Calculated properties

PET-MAD-S 1.6+D3(BJ) (machine-learned potential) predicts that SnCl4 in P2/c has an atomic volume of 26.6 Å³/atom. PBEsol gives CuAgS in Cmcm ((001)-plane biaxial strain: -1.5%) (remark: doubtful: it relaxed to a cell whose proportions differ from the given one's by over 8%) an atomic volume of 16.8 Å³/atom. As measured, unstrained CuAgS (Cmcm) has a volume of 18.00 Å³/atom (diffraction). PET-OMat-S (machine-learned potential) gives MnP-type NiSi in Pnma an atomic volume of 12.1 Å³/atom. In experiments on it, the volume is 12.15 Å³/atom (diffraction). PBE predicts that PbSnCs2Cl6 in P4/mmm ((001)-plane biaxial strain: -1%) has an atomic volume of 35.2 Å³/atom. LDA gives La3PbC in Pm-3m an atomic volume of 26.9 Å³/atom. LDA gives VNbTaN3 in P3m1 (uniaxial strain ε = -1.5% along [0001]) an atomic volume of 9.6 Å³/atom. PBE gives GeSiO4 in C2 (at 3 GPa) an atomic volume of 14.5 Å³/atom. AM05 gives Cd5Li2 in P4/mbm an atomic volume of 19.1 Å³/atom. rigid-ion Morse (force field) gives SnSiO4 in P2 ((001)-plane biaxial strain: +2%) an atomic volume of 16.7 Å³/atom. PBEsol predicts that AlSc4N5 in R-3m ((0001)-plane biaxial strain: -2.4%) has an atomic volume of 10.2 Å³/atom. PET-OMat-S+D3(BJ) (machine-learned potential) predicts that YTaO4 in P21 (+0.8% biaxial strain in the (001) plane) has an atomic volume of 12.0 Å³/atom. In the lab, unstrained YTaO4 (P2/c) shows a volume of 12.21 Å³/atom (diffraction). PET-OMat-S (machine-learned potential) predicts that Fe3P in I-4 (-0.5% uniaxial strain along [001]) has an atomic volume of 11.1 Å³/atom.